MnFePdNi5 (P4/mmm, tetragonal) by MACE-MPA-0 (machine-learned potential) -> enthalpy of formation -0.11 eV/atom
Ga4Sb3Bi (P-4m2, tetragonal), in the Ga4As3Bi lattice by LAK -> calculated band gap E_g 0.69 eV
LaYS3 (P3m1, trigonal), uniaxially strained by +0.5% along [11-20] by DFT (PBEsol) -> frequency of the lowest Γ-point optical mode (negative values denote imaginary frequencies) 83.67 cm-1
bcc Ta, at 10 GPa by r2SCAN+rVV10 -> volume 17.2 Å^3/atom [measured: Ta (Im-3m) at ambient pressure: volume = 18.01 Å³/atom (diffraction)]
Hg2ZnSe2Te (Immm, orthorhombic) by PET-MAD-S 1.6 (machine-learned potential) -> volume 23.7 Å^3/atom
Si2P2O (Cmc2_1, orthorhombic) by DFT (PBE) -> static k value 9.8
ordered Hg0.5Zn0.5S (P6_3mc, hexagonal), uniaxially strained by +2.4% along [11-20] by DFT (r2SCAN) (remark: without LO-TO splitting) -> highest-frequency Γ mode without LO–TO splitting 330 cm-1
MoCoSi (Amm2, orthorhombic), uniaxially strained by +1% along [001] by DFT (PBEsol) -> average DOS within approximately ±0.4 eV of the Fermi level 0.683 states/eV per atom, energy relative to the unstrained structure 1.351 meV atom⁻¹, axial stress under uniaxial loading (tensile positive) 3.677 GPa
NiAs-type AlAs by revTPSS -> volume 18.0 Å^3/atom [measured: AlAs (F-43m): volume = 22.67 Å³/atom (diffraction)]
K2ClBr (R-3m) by DFT (PBEsol) -> lattice parameter a 4.503 Å, lattice parameter c 22.12 Å, density 2.482 g/cm³, mean nearest-neighbor separation 3.162 Å, d_min(K–first shell) 3.136 Å, longest center-to-vertex distance in the K coordination polyhedron 3.240 Å
AlSb, two-dimensional crystal, uniaxial ΔL/L_0 = -0.75% along the in-plane direction orthogonal to a shortest lattice vector by DFT (PBEsol) -> frequency of the lowest Γ-point optical mode (negative values denote imaginary frequencies) 52.28 cm-1
MgZn2O3 (P3m1, trigonal), -3% biaxial strain in (0001), no Poisson relaxation by DFT (PBEsol) (remark: without LO-TO splitting) -> highest-frequency Γ mode without LO–TO splitting 674 cm-1